Calculated properties

vdW-DF2 run on Mn7SiO12 (space group I41/acd) finished: enthalpy of formation = -2.1 eV per atom [experiment: formation enthalpy = -4261 kJ/mol (braunite, powder, 298.15 K, phase equilibrium with third-law analysis)]
SCAN, Reuss's bound, as under hydrostatic pressure run on tetragonal zircon bismuth vanadium tetraoxide finished: B0 = 121 GPa [experiment: BiVO4 (C2/c): bulk modulus = 150 GPa]
DFT-r2SCAN run on strontium yttrium niobate (space group No. 14) (remark: of the electrons alone, at long wavelengths) finished: RI = 2.06, optical anisotropy Δn = 0.0103
optB86b-vdW run on stannite-type copper cobalt tin sulphide finished: volume = 19 Å³ per atom [experiment: volume = 19.63 Å³/atom (diffraction)]
PBE0 run on cubic thallium manganese trichloride finished: B0 = 36 GPa
HSEsol run on barium nickel tetrafluoride (space group No. 36) (remark: in its own antiferromagnetic order) finished: total magnetic moment per atom = 0.0 μB/atom
vdW-DF3-opt2 run on cubic perovskite barium zirconium oxide finished: volume = 15 Å³ per atom [experiment: volume = 14.73 Å³/atom (diffraction)]
r2SCAN-L run on C40 TaSi2 (space group P6422) finished: volume = 15 Å³ per atom [experiment: volume = 14.47 Å³/atom (diffraction)]
DFT-PBE run on ytterbium dialuminide (space group No. 227) finished: volume = 20 Å³ per atom
PET-OMat (a learned potential that was trained on PBE), at its own relaxed structure and not DFT's run on C54 TiSi2 (space group Fddd) finished: enthalpy of formation = -0.6 eV per atom [experiment: formation enthalpy = -42.9 kcal/mol (298 K)]
DFT-PBE run on cubic zinc monosulfide finished: calculated bandgap energy = 2.0 eV [experiment: band gap = 3.68 eV (cubic, 298 K)]
revPBE+D3 run on AlB2-type chromium diboride finished: elastic stiffness coefficient c33 = 474 GPa, elastic stiffness coefficient c44 = 183 GPa, elastic stiffness coefficient c66 = 255 GPa [experiment: C33 = 343.3 GPa (single crystal, 300 K, rectangular parallelepiped resonance), C44 = 143.1 GPa (single crystal, 300 K, rectangular parallelepiped resonance), C66 = 233.2 GPa (single crystal, 300 K, rectangular parallelepiped resonance)]
revPBE run on iridium triantimonide (space group No. 204) finished: enthalpy of formation = -0.3 eV per atom [experiment: formation enthalpy = -182 kJ/mol (powder, high-temperature direct synthesis calorimetry)]
vdW-DF2 run on iron disilicide (space group No. 64) finished: m_spin(Fe) = 0.00 μB
DFT-PBEsol run on rubidium chlorate (space group No. 160) finished: calculated bandgap energy = 5.1 eV
HISS run on CaTa4O11 (space group P6322), on the r2SCAN structure finished: calculated minimum vertical gap between the valence and conduction bands = 6.01 eV [experiment: band gap = 4.5 eV (optical transmission)]